Computed values

crystal  symmetry  system  expt.  method  result
potassium aluminum telluride KAlTe2  I4/mcm, #140  point defect Ge_Al, -2% (001) epitaxial strain, dopant fraction 1/8  -  GGA-PBEsol  lattice constant a 8.335 Å; lattice constant c 6.953 Å; mean distance from the doped site to its 4 nearest neighbours 2.743 Å; change in volume per atom 0.358 %
scandium tantalum oxide ScTaO4  C2/c, #15  point defect Ti_Sc, 1 in every 4 substituted  -  GGA-PBE  lattice constant a 6.816 Å; lattice constant b 10.86 Å; lattice constant c 4.918 Å; mean distance from the doped site to its 8 nearest neighbours 2.273 Å; change in volume per atom -0.198 %
magnesium cadmium zinc oxide MgCd2ZnO4  Pm, #6  -  -  GGA-PBEsol  lattice constant a 5.275 Å; lattice constant b 3.409 Å; lattice constant c 6.130 Å
intermetallic AuAg3Cu8Sn4  Cm, #8  point defect Li_Ag (next to 1 Ag, 7 Cu and 4 Sn), 1 in every 6 substituted  -  GGA-PBE  lattice constant a 11.53 Å; lattice constant b 8.907 Å; lattice constant c 5.793 Å; mean distance from the doped site to its 12 nearest neighbours 2.806 Å; change in volume per atom -1.039 %
Li2MgPb  P63/mmc  -  -  GGA-PBEsol  lattice constant a 4.864 Å; lattice constant c 8.631 Å; density 4.608 g/cm³; mean distance to the nearest neighbour 2.834 Å; shortest distance between two atoms 2.808 Å
CdZnSSe  P3m1, #156  point defect As_S (next to 3 Cd and 1 Zn), 1 in every 8 substituted  -  GGA-PBE  lattice constant a 4.105 Å; lattice constant c 13.71 Å; mean distance from the doped site to its 4 nearest neighbours 2.557 Å; change in volume per atom 0.765 %
gallium aluminum sulfide GaAlS3  C2/m, #12  -  -  GGA-PBEsol  lattice constant a 15.49 Å; lattice constant b 3.617 Å; lattice constant c 6.965 Å; density 3.365 g/cm³; mean distance to the nearest neighbour 2.284 Å; β of the conventional cell 102.7 °
TaSiC2  R3m  -  -  GGA-PBEsol  lattice constant a 3.188 Å; lattice constant c 16.56 Å
Ca3Au  Pnma  -  a = 7.795, b = 10, c = 6.78 Å (diffraction, on the paper's own axes)  GGA-PBEsol  lattice constant a 7.768 Å; lattice constant b 9.738 Å; lattice constant c 6.669 Å; density 4.177 g/cm³; mean distance to the nearest neighbour 2.984 Å; shortest distance between two atoms 2.941 Å
tantalum vanadium boride Ta2VB6  R-3m, #166  -  -  GGA-PBE  lattice constant a 5.316 Å; lattice constant c 9.750 Å
HfSiO4  F-43m, #216  -  HfSiO4 (hafnon, I41/amd): density = 6.97 g/cm³ (calculated from X-ray cell, synthetic)  GGA-PBE  lattice constant a 8.293 Å; density 3.151 g/cm³; mean distance to the nearest neighbour 1.693 Å; shortest distance between two atoms 1.642 Å
Pb8S7Se  P2/m, #10  -  -  r²SCAN  lattice constant a 7.350 Å; lattice constant b 4.243 Å; lattice constant c 14.07 Å; β of the conventional cell 100.0 °
WMoS3Te  P3m1, #156  point defect As_S (site 1 of 3), 1 in every 12 substituted  -  PBE+D3(BJ)  lattice constant a 3.247 Å; lattice constant c 12.35 Å; mean distance from the doped site to its 3 nearest neighbours 2.556 Å; change in volume per atom -0.022 %
Mo4S5Se3  Pm, #6  -  -  PBE+D3(BJ)  lattice constant a 5.531 Å; lattice constant b 3.195 Å; lattice constant c 12.33 Å
zirconium telluride ZrTe2  P-3m1, #164  -  a = 3.95, c = 6.63 Å (octahedral, metal-rich sample), density = 6.38 g/cm³  PBE+D3(BJ)  lattice constant a 3.875 Å; lattice constant c 6.535 Å; density 6.768 g/cm³; mean distance to the nearest neighbour 2.887 Å; mean spacing of the layers 6.535 Å
barium magnesium selenide BaMgSe2  R-3m, #166  point defect P_Se, 1 in every 14 substituted  -  GGA-PBE  lattice constant a 4.327 Å; lattice constant c 20.94 Å; mean distance from the doped site to its 3 nearest neighbours 2.791 Å; change in volume per atom -0.381 %
zinc-blende AlP  -  point defect Se_P, 1 in every 16 substituted  -  GGA-PBE  lattice constant a 5.512 Å; mean distance from the doped site to its 4 nearest neighbours 2.558 Å; change in volume per atom 0.386 %
intermetallic LiAg2Cd  Fm-3m, #225  -  -  GGA-PBE  lattice constant a 6.600 Å; density 7.741 g/cm³; mean distance to the nearest neighbour 2.858 Å; shortest distance between two atoms 2.858 Å
indium arsenide InAs  Cmc2_1, #36  point defect Te_As, 25% Te doping, +1.2% biaxial strain in the (11-20) plane  -  LDA  lattice constant a 4.413 Å; lattice constant b 7.464 Å; lattice constant c 7.085 Å; mean distance from the doped site to its 4 nearest neighbours 2.844 Å; change in volume per atom 5.250 %
scandium niobium silicide ScNbSi4  I4/mmm, #139  -  -  GGA-PBEsol  lattice constant a 5.094 Å; lattice constant c 7.909 Å
gallium aluminum arsenide GaAlAs2  P3m1, #156  -  -  r²SCAN  lattice constant a 4.000 Å; lattice constant c 19.77 Å
SiSn  P3m1, #156  -  -  GGA-PBEsol  lattice constant a 4.201 Å; lattice constant c 10.48 Å
tantalum vanadium oxide TaVO4  Cmmm, #65  -  -  GGA-PBE  lattice constant a 6.617 Å; lattice constant b 6.742 Å; lattice constant c 3.036 Å; density 7.256 g/cm³; mean distance to the nearest neighbour 2.003 Å; shortest distance between two atoms 1.996 Å
W4SeTe7  Pm, #6  -  -  PBE+D3(BJ)  lattice constant a 6.191 Å; lattice constant b 3.455 Å; lattice constant c 13.46 Å; density 9.851 g/cm³; mean distance to the nearest neighbour 2.716 Å; β of the conventional cell 91.90 °